DFT results

DFT (PBEsol) run on Li8PbO6 in R-3, #148 finished: density = 4.305 g/cm³, mean distance to the nearest neighbour = 1.930 Å, lattice constant a = 5.535 Å, lattice constant c = 15.64 Å, mean distance from the Pb site to its 6 nearest neighbours = 2.199 Å [lab value: a = 5.543, c = 15.63 Å (diffraction)]
DFT (PBE) run on SnGeSe2, nanosheet, uniaxial ΔL/L0 = +0.8% along the in-plane direction orthogonal to a shortest lattice vector (remark: doubtful) finished: electron affinity = 3.33 eV
DFT (PBEsol) run on TiWN in P4/nmm finished: resistivity times mean free path, ρλ (along c) = 39.23 10⁻¹⁶ Ω m²
CHGNet 0.3.0+D3(BJ) (machine-learned potential) run on SiO2 in C2 finished: volume = 17.1 Å³ per atom [lab value: SiO2 (P3121): volume 12.58 Å³/atom (diffraction)]